Calculated properties

Q: What does MACE-MPA-0 (machine-learned potential) give for PbAs₂O₆ (#162) (at 7.5 gigapascals)?
A: The cell volume per atom is 13 Å³ per atom.

Task: estimate the HSE06+D3 result for N (#71) (at 4.5 gigapascals).
Answer: cell volume per atom 15 Å³ per atom

Q: What does DFT-LDA give for a nanosheet of MoWO₆ (under an in-plane biaxial strain of -0.8%)?
A: The hole eff. mass (directional harmonic avg.) is 1.188 m₀.

Q: What does DFT (PBEsol) give for FeSi-type RuGe (+1.5% axial strain in the [001] direction)?
A: The strain energy is 1.383 meV per atom and the axial stress under uniaxial loading (tensile positive) is 2.190 GPa.

Task: estimate the HSE06 hybrid DFT result for Nb₁₁Ti (#65).
Answer: cell volume per atom 18 Å³ per atom

Task: estimate the r2SCAN-L result for AlIrZrBe (#131).
Answer: theoretical E_gap 0.0 eV

Task: estimate the r2SCAN meta-GGA result for Au₂Ni₅Sb (#139).
Answer: calculated density 12.65 g/cc, nearest-neighbor distance averaged over all atoms 2.567 Å, length of lattice vector a 3.921 Å, c-axis length 13.82 Å and avg. NN distance at the Au site (12 neighbors) 2.715 Å

Task: estimate the SevenNet-l3i5 (machine-learned potential) result for CaAgS2 (P4/mmm).
Answer: elastic modulus C44 14.12 GPa, Voigt-Reuss-Hill Poisson ratio ν_VRH 0.337, longitudinal sound velocity vl (polycrystalline) 5.006 km/s, polycrystalline transverse sound velocity 2.480 km/s and Debye temperature ΘD from the average sound velocity 300.1 K

Task: estimate the HSE06 hybrid DFT result for Ge4Se3Te (Pm).
Answer: theoretical smallest valence-to-conduction band gap at the same k-point 1.250 eV and hole eff. mass (directional harmonic avg.) 0.374 m₀

Task: estimate the DD-RSH-CAM result for NbAu₃Se₃Te (#160).
Answer: theoretical smallest valence-to-conduction band gap at the same k-point 2.339 eV and median optical excitation energy 4.891 eV

As measured, unstrained PdSe2 (Pbca) has a volume of 21.20 Å³/atom (diffraction).
Q: What does HSE12s give for 1T-PdSe₂ (#164) (+2.4% axial strain in the [0001] direction)?
A: The cell volume per atom is 21 Å³ per atom.

Task: estimate the DFT (PBEsol) result for Hf₂SSeTe₂ (#25).
Answer: cell volume per atom 27 Å³ per atom

Q: What does r2SCAN+SOC give for Ga₆InSb₇ (#146) (remark: doubtful: it includes the strain energy of another functional's geometry)?
A: The E_form is -0.2 eV per atom.

Task: estimate the r2SCAN meta-GGA result for orthorhombic AlKO₂ (+1.6% (001) biaxial strain).
Answer: longest O bond length in the first coordination shell 1.767 Å and relative change in the (001) interplanar spacing -1.413 %

Task: estimate the rVV10 result for C4H6O2 (P21/c).
Answer: hole eff. mass (directional harmonic avg.) 4.270 m₀

Q: What does DFT (PBEsol) give for Nb4C5 (I4/m)?
A: The E_form is -0.1 eV per atom.

Q: What does PET-MAD-S 1.6 (machine-learned potential) give for PbCdAs₂ (#122)?
A: The elastic modulus C44 is 27.10 GPa, the Voigt-Reuss-Hill Poisson ratio ν_VRH is 0.326, the longitudinal sound velocity vl (polycrystalline) is 3.407 km/s, the polycrystalline transverse sound velocity is 1.730 km/s and the Debye temperature ΘD from the average sound velocity is 186.0 K.

Q: What does r2SCAN meta-GGA give for ScTiAg4 (P4/mmm) (on the lattice of ScTiCu4)?
A: The theoretical E_gap is 0.0 eV.

Task: estimate the mBEEF result for ZnPd₂NiSc₄ (#166).
Answer: cell volume per atom 18 Å³ per atom

Task: estimate the rVV10 result for C₄H₄I₂ZnN₂ (#15).
Answer: calculated density 3.396 g/cc, nearest-neighbor distance averaged over all atoms 1.489 Å, length of lattice vector a 10.94 Å, lattice constant b 13.11 Å, c-axis length 7.326 Å and β (conventional cell) 132.0 deg

Q: What does SevenNet-l3i5 (machine-learned potential) give for GaAl2As3 (P3m1)?
A: The cell volume per atom is 24 Å³ per atom.

Task: estimate the r2SCAN meta-GGA result for ilmenite-type SnZnO₃ (shear strain of +2.25% between the [112̄0] and [0001] directions).
Answer: median optical excitation energy 9.115 eV, strain energy 0.573 meV per atom and shearing stress (τ) 0.692 GPa

Q: What does DFT (PBEsol) give for Sc2FeTl4Sn2 (I4/mmm)?
A: The lowest q = 0 optical phonon frequency ν_opt (minus sign if imaginary) is 24.43 cm^-1.

Task: estimate the vdW-DF2 result for ZnZr₆Sb₂ (#189) (at 2 gigapascals).
Answer: density of states N(E) averaged over approximately EF ± 0.2 eV 0.695 states/eV per atom

In experiments on FeF2 (P42/mnm), the volume is 12.17 Å³/atom (diffraction).
Q: What does HSE06 hybrid DFT give for FeF₂ (#139)?
A: The cell volume per atom is 11 Å³ per atom.

Task: estimate the OFR2 result for PtBaTl₂O₄ (#119) (constrained to the K₂BaPtO₄ lattice) (remark: doubtful: a missing or small moment may come from starting with too little spin, or none).
Answer: density of states N(E) averaged over approximately EF ± 0.2 eV 1.182 states/eV per atom

Q: What does HSE06 hybrid DFT give for Cs6RbKHg4P4 (Cm)?
A: The average electron effective mass is 0.95 m₀.

Task: estimate the PET-MAD-S 1.6+D3(BJ) (machine-learned potential) result for Sc₂MgTe₄ (#166) (remark: without LO-TO splitting).
Answer: highest phonon wavenumber at q = 0 (without LO–TO splitting) 267 cm^-1

Q: What does DFT-LDA give for GeTeF₆ (#148) (at 5 gigapascals)?
A: The cell volume per atom is 13 Å³ per atom.

In experiments on CrCa2SbO6 (P21/c), the ordered moment is 2.564 μB (for Cr, 2 K, neutron powder diffraction).
Task: estimate the DFT (PBEsol) result for CrCa₂SbO₆ (#12) (parallel spins).
Answer: largest atomic spin magnetic moment 2.717 μ_B

Task: estimate the HSE06 hybrid DFT result for BiAuRb₂Cs₃Sb (#160).
Answer: length of lattice vector a 6.435 Å, c-axis length 30.22 Å, calculated density 5.043 g/cc and nearest-neighbor distance averaged over all atoms 3.413 Å

Q: What does r2SCAN meta-GGA give for NbVN2 (Pmm2) (+0.5% uniaxial strain along [010])?
A: The cell volume per atom is 10 Å³ per atom.